First-principles data

DFT (LDA) run on LaScAl2O6 (#44) finished: energy of formation = -3.7 eV/atom
PW91 run on ordered GaTeCl0.5I0.5, 2D sheet, ε_biax = +0.75% in plane finished: hole mass (harmonic mean over directions) = 0.401 m_e
MACE-MPA-0 (machine-learned potential) run on InPS4 (I-4), -1.5% biaxial strain in the (100) plane finished: volume = 25 Å³/atom; vs lab value: unstrained InPS4 (I-4): volume = 23.87 Å³/atom (diffraction)
DFT-PBEsol run on Ga4P3As (Amm2), +2.25% uniaxial strain along [100], other dimensions held finished: lowest optical phonon at the zone centre (negative if imaginary) = 67.64 cm⁻¹
DFT (LDA) run on TaSi2C3 (#156) finished: density of states within about 0.2 eV of the Fermi level = 0.416 states/eV per atom
HSE06@PBE run on GaS, 2D sheet, ε_biax = -3% in plane finished: electron affinity = 3.4 eV
CHGNet 0.3.0+D3(BJ) (machine-learned potential) run on monoclinic GaAlO3 (#12), +0.8% uniaxial strain parallel to [100] finished: energy relative to the unstrained cell = 0.194 meV/atom, uniaxial stress, positive in tension = 0.795 GPa
DFT (LDA) run on ordered Hf0.5Zr0.5S2 (#164), (0001) biaxial strain, ε = +1.6% finished: calculated band gap = 0.6 eV